DFT results

## ordered Zr0.25Ti0.75N (C2/m), -0.75% strain applied along the [001] axis
PET-MAD-S 1.6 (machine-learned potential) results
cell volume per atom: 10.2 Å^3/atom

## intermetallic GdPtBi (F-43m)
DFT-PBE results
maximum local spin moment: 6.968 Bohr magnetons
experiment: ordered moment = 7.6 μB (half-Heusler (MgAgAs type), for Gd, 0 K, neutron powder diffraction)

## intermetallic Ag2In (P6_3/mmc)
MS2 results
remark: doubtful: it includes the strain energy of another functional's geometry
ΔH_f: -0.05 eV atom⁻¹

## Ag3In (P-3m1), +2.4% biaxial strain in the (0001) plane, other dimensions held
WC results
remark: doubtful
⟨v_F⟩: 11.29 10⁵ m/s